Simulation summary

formula	symmetry	case	method	remark	result	lab value
monoclinic HfTiGeSi₃(100) surface	C2, monoclinic	6.5 Å slab	MACE-MPA-0 (machine-learned potential)	-	surface energy σ 1.55 J/m2	-
orthorhombic ordered Mg₀.₅Zn₀.₅O(010) surface	Pmc2₁, orthorhombic	5.6 Å slab	HSE06@PBE	-	electron affinity (EA) 3.09 eV	-
ilmenite-type LiNbO3	R-3	neutral H interstitial, 40-atom cell, from the pure elements	DFT (PBEsol)	-	energy of formation 1.03 eV	-
α-Ca(110) surface	-	9.6 Å slab	DFT (PBE)	-	WF 2.83 eV	Ca (Fm-3m): work function = 2.87 eV
ilmenite-type MgGeO₃	-	-	HSE06@PBE	-	computed Eg^dir 5.463 eV	MgGeO3 (Pbca): optical gap = 5.68 eV (polycrystal, 295 K, diffuse reflectance)
rhombohedral InAlPAs	R3m, rhombohedral	-	DFT (PBE)	-	formation energy -0.36 eV per atom	-
FeSbO4	Cmmm	-	optB88-vdW	-	largest atomic spin magnetic moment 3.926 μ_B	-
orthorhombic Na₂LiN₃O₆	Imm2, orthorhombic	-	DFT (PBEsol)	-	mean atomic volume 12.2 Å3/atom	-
tetragonal ordered Ta₀.₅Nb₀.₅Se₄	P422, tetragonal	-	r²SCAN+D3(BJ)-ATM	-	total density of states (TDOS) at EF 0.241 states/eV per atom	-
monoclinic Al₆P₃Sb₂As	C2, monoclinic	neutral P_Sb, calculated in a cell of 36 atoms	DFT (PBE)	-	computed largest Eg near the Fermi energy 0.941 eV; computed E_LUMO − E_HOMO 0.941 eV	-
cubic BiSi₃	Im3̄m, cubic	-	RPBE	-	DOS within ~0.4 eV of EF 0.493 states/eV per atom	-
orthorhombic In₃Ga₂P₃As₂(010) surface	Imm2, orthorhombic	8.2 Å slab	DFT (PBEsol)	-	VBM depth below vacuum 4.92 eV	-
Ge2Bi3SbTe8	Pm	sheet, 1 layer	rev-vdW-DF2	-	average nearest-neighbour interatomic distance 3.008 Å; geometric thickness (center to center of the outermost atoms) 11.04 Å; a 4.316 Å; lattice parameter b 7.486 Å	-
cubic LuYOsAg	F4̄3m, cubic	-	DFT (PBEsol)	-	a 6.832 Å; density 11.71 g cm⁻³; average nearest-neighbour interatomic distance 2.958 Å; separation of the closest pair of atoms 2.958 Å	-
tetragonal ordered Hf₀.₇₅Zr₀.₂₅N	P4/mmm, tetragonal	Mo_Zr, 1 out of 4	DFT (PBE)	-	DOS within ~0.4 eV of EF 0.324 states/eV per atom	-
cubic LaB₆	Pm3̄m, cubic	Nd_La, 1 out of 4	DFT (r2SCAN)	-	DOS within ~0.4 eV of EF 0.126 states/eV per atom	-
trigonal ScNbS₂Se₂	P3m1, trigonal	neutral Sᵢ, calculated in a cell of 24 atoms	PBE+D3(BJ)	-	DOS within ~0.4 eV of EF 0.349 states/eV per atom	-
rhombohedral SO₃	R3̄c, rhombohedral	-	DFT (PBE)	doubtful	formation energy -0.18 eV per atom	SO3 (phase not stated): formation enthalpy = -1.1777 eV/atom (298.15 K)
tetragonal ZrFePdSi₂(100) surface	I4̄m2, tetragonal	7.7 Å slab	DFT (PBE)	doubtful	average nearest-neighbour interatomic distance 2.403 Å; film thickness measured between the outermost atomic centers 6.314 Å; separation of the closest pair of atoms 2.245 Å	-
CdSbSe₃	-	2D form	PBE0@PBE	-	VBM depth below vacuum 6.57 eV	-
In3AlGa2S3Se3	Cm	sheet, 3 layers	PBE+D3(BJ)	doubtful	VBM depth below vacuum 4.93 eV	-
tetragonal SrHfBi₆	P4/mmm, tetragonal	-	PET-OMat-S (machine-learned potential)	-	mean atomic volume 30.6 Å3/atom	-
zinc-blende InSb(110) surface	-	9.2 Å slab	WC	-	VBM depth below vacuum 4.46 eV	ionisation energy = 4.77 eV (single crystal, (110) face, 300 K, p-type, 5e14 cm-3, photoelectric emission)
tetragonal ordered Mg₀.₅Cd₀.₅O(110) surface	P4/mmm, tetragonal	4.6 Å slab	PET-OMAD-S (machine-learned potential)	-	surface energy σ 0.65 J/m2	-
trigonal Sc₂InAl₃N₆(101̄0) surface	P31m, trigonal	14.8 Å slab	DFT-LDA	doubtful: it includes the strain energy of another functional's geometry	surface energy σ 1.60 J/m2	-
orthorhombic Ga₃NAs₂	Imm2, orthorhombic	-	PET-MAD-S 1.6 (machine-learned potential)	-	mean atomic volume 18.3 Å3/atom	-
tetragonal CoCuAl	I4mm, tetragonal	-	DFT (PBEsol)	-	single-crystal elastic constant C13 152.9 GPa; single-crystal elastic constant C33 207.9 GPa; single-crystal elastic constant C44 132.7 GPa; ν (Hill average) 0.300; polycrystalline longitudinal elastic wave velocity vl 6.279 km s⁻¹; polycrystalline shear wave velocity 3.358 km s⁻¹	-
Ru	-	slab cut parallel to the (101̄0) plane, thickness ~12 Å, Fe replacing the outermost Ru atoms	PW91	-	DOS within ~0.2 eV of EF 1.182 states/eV per atom; spin polarization near EF -14.45 %; largest atomic spin magnetic moment 2.671 μ_B	-
ThCr2Si2-type SrCo₂P₂(101) surface	I4/mmm, tetragonal	3.5 Å slab	DFT (PBEsol)	-	average nearest-neighbour interatomic distance 2.315 Å; film thickness measured between the outermost atomic centers 2.412 Å; separation of the closest pair of atoms 2.127 Å	-
monoclinic NaScSi₂O₆(001) surface	C2/c, monoclinic	7.7 Å slab	DFT-LDA	-	electron affinity (EA) 4.18 eV	-
rhombohedral TlGaSeTe	R3m, rhombohedral	Br_Te, 1 out of 7	PBEsol+D3	doubtful: it includes the strain energy of another functional's geometry	substitution energy E_sub -0.05 eV	-
orthorhombic W₂GeSiO₈	Pmmm, orthorhombic	-	DFT (PBE)	-	DOS within ~0.4 eV of EF 0.327 states/eV per atom	-